Fe2SiGe [P4/mmm] by HSE06 hybrid DFT → calculated band gap 0.0 eV
Mg$_3$CdSe$_4$ [R$\bar{3}$m] by HSE06 hybrid DFT → calculated band gap 1.9 eV
GaAl$_2$P$_3$ [Imm2] by HSE06 hybrid DFT → calculated band gap 2.3 eV
β-lutetium pyrosilicate by r2SCAN+D3(BJ) → calculated band gap 5.3 eV; vs expt.: optical gap = 7.15 eV (10 K, exciton peak in synchrotron VUV luminescence excitation)
Cs$_2$NaCdF$_6$ [Fm$\bar{3}$m], ε$_{biax}$ = +3.6% in the (001) plane, all other strains zero by MS1 → calculated band gap 0.0 eV
Ti$_2$VSi$_2$Ge [Cmmm] by vdW-DF-cx → calculated band gap 0.0 eV
Na$_4$GaI$_5$ [C2/m] by r2SCAN+rVV10 → calculated band gap 3.4 eV
Cd$_2$HfZn$_3$ [P4/mmm] by r2SCAN meta-GGA → calculated band gap 0.0 eV
Ca$_4$PSbO [I4mm] by DD-r2SCANH → calculated band gap 2.1 eV
SiF$_4$ (silicon tetrafluoride) [I$\bar{4}$3m], P = 2 GPa by r2SCAN+D3(BJ) → calculated band gap 8.9 eV
InGaPSb [P3m1] by HISS → calculated band gap 0.9 eV
InAlAsSb [Pmm2], -2.4% biaxial strain parallel to (100) by GLLB-SC → calculated band gap 1.0 eV